[r2SCAN] NiAs-type AuSn, -2.4% (0001) biaxial strain: ε_zz (z normal to the (0001) plane) = 2.110 %
[PBEsol] Zn4SSe2Te [Pmm2]: CBM effective mass = 0.10 mₑ
[r2SCAN+rVV10] ScMnFe2Co2 [Imm2]: DOS near E_F (about ±0.4 eV) = 0.434 states/eV per atom, spin polarisation of the electronic states near the Fermi level = -42.50 %, largest local spin magnetic moment μ_spin = 3.788 Bohr magnetons, ΔH_mix relative to ScMnFe4 (F-43m) and ScMnCo4 (F-43m) = -90.09 meV atom⁻¹
[PBEsol] InGa2Al2As5 [I-4m2]: E_form = -0.32 eV atom⁻¹
[BEEF-vdW] LaFeSi3 [Fmm2]: DOS near E_F (about ±0.4 eV) = 0.512 states/eV per atom
[HSE06] AgLiHgSiS4 [I-4], fixed AgLiHgSiSe4 cell: lowest optical phonon frequency at Γ (imaginary shown as negative) = 35.40 cm⁻¹
[LDA] Ta3CN2 [Ima2]: DOS near E_F (about ±0.4 eV) = 0.236 states/eV per atom
[r2SCAN] macedonite (lead titanate), applied [001]–[100] shear of +2.25%: E_strain = 1.079 meV atom⁻¹, shear stress σ_s = 1.164 GPa
[BEEF-vdW] K2SnSeTe [P21/m]: mean atomic volume = 41.9 Å3/atom
[HSE06] Be2SrAs2 [P-3m1] (remark: without LO-TO splitting): maximum zone-center phonon frequency (no LO-TO splitting) = 474 cm⁻¹
[r2SCAN] NaLiSeO4 [I-4]: CBM effective mass = 0.66 mₑ
[r2SCAN] Pt2PdCu3 [P4/mmm]: ρλ along the c-axis = 11.18 10⁻¹⁶ Ω m²
[PBEsol] YPd4Ag [F-43m]: E_form = -0.54 eV atom⁻¹
[DD-RSH-CAM] ilmenite-type MgGeO3 [R-3]: calculated VBM–CBM gap = 7.34 eV; vs observed: MgGeO3 (Pbca): optical gap 5.68 eV (polycrystal, 295 K, diffuse reflectance)
[HSE06] Hf3TiCN3 [Pmm2] (remark: doubtful: it includes the strain energy of another functional's geometry): E_form = -1.62 eV atom⁻¹
[vdW-DF3-opt2] ZrTi3Ge2 [I4mm]: DOS near E_F (about ±0.2 eV) = 0.952 states/eV per atom